DFT results

When rhombohedral Sb2S2Te (No. 160) is calculated with optB86b-vdW (remark: doubtful: it includes the strain energy of another functional's geometry), the ΔH_f is -0.30 eV per atom.
When tetragonal IrTiCu6 (No. 123) is calculated with DFT-PBEsol (remark: without LO-TO splitting), the highest-frequency Γ mode without LO–TO splitting is 252 cm^-1.
We ran DFT (LDA) on scheelite-type ScVO4 (No. 88) and found that its ΔH_f is -3.24 eV per atom.
We ran SevenNet-l3i5 (machine-learned potential) on hexagonal VCrIr3Mn3 (No. 187) (+2% uniaxial deformation along [11-20], cell otherwise fixed) (remark: without LO-TO splitting) and found that its highest-frequency Γ mode without LO–TO splitting is 319 cm^-1.
When trigonal TiVN (No. 156) is calculated with DFT-PBEsol, the Debye temperature from elastic wave velocities is 701.2 K.
We ran BLYP on KTaO3 (Pm-3m) and found that its volume per atom is 13.4 A^3/atom. Experiment gives it a volume of 12.69 Å³/atom (298 K, diffraction).
When orthorhombic FrK3F4 (No. 65) is calculated with DFT-PBEsol, the Debye temperature from elastic wave velocities is 227.8 K.
We ran DFT-PBEsol on tetragonal TaGa2Al (No. 119) and found that its resistivity ρ at 300 K is 26.5 uOhm cm.